Simulation summary

## orthorhombic ZrTi3N4 in No. 65, P_N (next to 5 Ti and 1 Zr), 1 of 16 replaced
DFT-PBE results
density of states N(E) averaged over approximately E_F ± 0.4 eV: 0.431 states/eV per atom

## HfZr2CN2 in Immm, neutral C vacancy, 30-atom cell
DFT-PBE results
density of states N(E) averaged over approximately E_F ± 0.4 eV: 0.286 states/eV per atom

## monoclinic Rh3IrO8 in No. 12
SCAN results
density of states N(E) averaged over approximately E_F ± 0.4 eV: 0.528 states/eV per atom

## fcc cobalt metal
RPBE results
density of states N(E) averaged over approximately E_F ± 0.4 eV: 1.109 states/eV per atom
spin polarization near the Fermi level: -67.34 %
maximum local spin moment: 1.633 Bohr magnetons
experiment: Co (cubic close-packed (fcc), nanocrystalline, Fm-3m): ordered moment 1.8 μB (film, 21.6 nm, for Co, 300 K, SQUID magnetometry)

## monoclinic BaTa3O6 in No. 8, neutral Ta_i, periodic cell with 30 atoms
DFT-PBE results
density of states N(E) averaged over approximately E_F ± 0.4 eV: 0.300 states/eV per atom

## PtNi2 in P-3m1, Ag substituting for Ni, under -3% of biaxial strain in the (0001) plane ({111} on the underlying cubic axes), 25% Ag
DFT (LDA) results
density of states N(E) averaged over approximately E_F ± 0.4 eV: 1.215 states/eV per atom
spin polarization near the Fermi level: -51.73 %
cell spin magnetic moment: 2.209 Bohr magnetons
maximum local spin moment: 0.705 Bohr magnetons

## monoclinic ScTaGa2Si2 in No. 5
DFT-PBE results
density of states N(E) averaged over approximately E_F ± 0.4 eV: 0.631 states/eV per atom

## Zr5Al2C3 in C2/m, neutral C vacancy (site 2 of 2), 30-atom cell
DFT-PBEsol results
density of states N(E) averaged over approximately E_F ± 0.4 eV: 0.441 states/eV per atom

## tetragonal Mg3CdCu8 in No. 115, neutral V_Mg (next to 12 Cu and 4 Mg), periodic cell with 24 atoms
DFT-PBEsol results
density of states N(E) averaged over approximately E_F ± 0.4 eV: 0.356 states/eV per atom

## NbWS2Te2 in P-6m2, Re substituting for W, 1 in 4
DFT (LDA) results
remark: doubtful: the cells may differ in a second way, such as a distortion that only some of them made, so their differences needn't come from the stated change
density of states N(E) averaged over approximately E_F ± 0.4 eV: 0.584 states/eV per atom

## trigonal TaNbVN3 in No. 143, neutral Va_V, periodic cell with 36 atoms
DFT-r2SCAN results
density of states N(E) averaged over approximately E_F ± 0.4 eV: 0.242 states/eV per atom

## Pt2Mo-type VNi2 in No. 71, neutral vanadium on the nickel site, periodic cell with 27 atoms
DFT-r2SCAN results
density of states N(E) averaged over approximately E_F ± 0.4 eV: 0.892 states/eV per atom

## tetragonal LaRhGe3 in No. 107
WC results
density of states N(E) averaged over approximately E_F ± 0.4 eV: 0.324 states/eV per atom

## trigonal PtTeSe in No. 156
PBE+D3(BJ) results
density of states N(E) averaged over approximately E_F ± 0.4 eV: 0.325 states/eV per atom
formation energy referenced to the P-3m1 phases of PtSe2 and PtTe2: 4.968 meV atom⁻¹

## trigonal TaMoSe3Te in No. 156, neutral Te_Se (site 3 of 3), periodic cell with 24 atoms
rev-vdW-DF2 results
remark: doubtful
density of states N(E) averaged over approximately E_F ± 0.4 eV: 0.433 states/eV per atom

## rhombohedral tetratantalum hafnium pentacarbide (HfTa4C5) in No. 166, N_C (site 1 of 3), with 20% nitrogen
DFT-r2SCAN results
density of states N(E) averaged over approximately E_F ± 0.4 eV: 0.267 states/eV per atom